Simulation summary

[r2SCAN meta-GGA] MgInAlO4 in R3m, No. 160, +2% strain applied along the [0001] axis: volume per atom = 11.2 A^3/atom
[r2SCAN+SOC] Sr4SbAs in Cmcm, No. 63: volume per atom = 35.4 A^3/atom
[WC] ferroelectric LN in R3c, No. 161, (11-20) biaxial strain, ε = +1%: volume per atom = 10.8 A^3/atom; vs experiment: unstrained LiNbO3 (R3c): volume 10.63 Å³/atom (293 K, diffraction)
[DFT (PBEsol)] V2SiMoC4 in P3m1: volume per atom = 11.3 A^3/atom
[DFT-LDA] NaCaAsO4 in I-4, No. 82: volume per atom = 16.6 A^3/atom; vs experiment: NaCaAsO4 (Pnma): volume 14.32 Å³/atom (173 K, diffraction)
[r2SCAN+rVV10] ScMg3 in P63/mmc, No. 194: volume per atom = 22.7 A^3/atom
[DFT (PBEsol)] In2NP in P3m1, No. 156: volume per atom = 20.1 A^3/atom
[r2SCAN meta-GGA] CsScGeBr6 in P312, No. 149, under an applied pressure of 4 GPa: volume per atom = 31.6 A^3/atom
[HSE06 hybrid DFT] Sr2Ir2GaSi in P4mm, No. 99: volume per atom = 23.3 A^3/atom
[BEEF-vdW] Hg4SSeTe2 in I-42m, -1.2% uniaxial strain along [110]: volume per atom = 33.8 A^3/atom
[PET-OMAD-S (machine-learned potential)] Ga4As3Bi in Amm2: volume per atom = 24.8 A^3/atom
[DFT (PBEsol)] SiZrCN in R3m, No. 160: volume per atom = 10.1 A^3/atom
[r2SCAN meta-GGA] NaBaZr2O6 in P4/mmm, No. 123: volume per atom = 14.6 A^3/atom
[DFT (PBEsol)] Ag3PS4 in Pmn21, +0.5% biaxial strain in the (100) plane: volume per atom = 20.7 A^3/atom; vs experiment: unstrained Ag3PS4 (Pmn21): volume 21.32 Å³/atom (diffraction)
[r2SCAN meta-GGA] Na2MgSiSe4 in I-42m, No. 121: volume per atom = 23.4 A^3/atom
[PET-OMAD-S (machine-learned potential)] TiSi3O8 in Cmmm, No. 65: volume per atom = 8.5 A^3/atom
[CHGNet 0.3.0 (machine-learned potential)] AlBNP in Pmm2, No. 25 (remark: doubtful: it relaxed to a cell whose proportions differ from the given one's by over 8%): volume per atom = 11.9 A^3/atom
[HSE06 hybrid DFT] In2BP3 in Imm2, No. 44: volume per atom = 20.1 A^3/atom
[r2SCAN meta-GGA] CaNiCu2 in R3m, No. 160: volume per atom = 17.4 A^3/atom
[MS-B86bl] wurtzite cadmium selenide in P63mc, No. 186, -1.5% strain applied along the [11-20] axis: volume per atom = 29.4 A^3/atom; vs experiment: unstrained CdSe (P63mc): volume 28.05 Å³/atom (diffraction)
[r2SCAN meta-GGA] Sc2AlN in P63/mmc: volume per atom = 16.1 A^3/atom
[MACE-MPA-0 (machine-learned potential)] Ag2VPO6 in C2/m, No. 12, under an applied pressure of 6 GPa: volume per atom = 12.1 A^3/atom; vs experiment: Ag2VPO6 (C2/m) at ambient pressure: volume 12.33 Å³/atom (diffraction)
[DFT (PBEsol)] IrPt5Ni3 in P31m, No. 157: volume per atom = 13.6 A^3/atom
[AM05] Rb2AuAs in Cmcm: volume per atom = 33.0 A^3/atom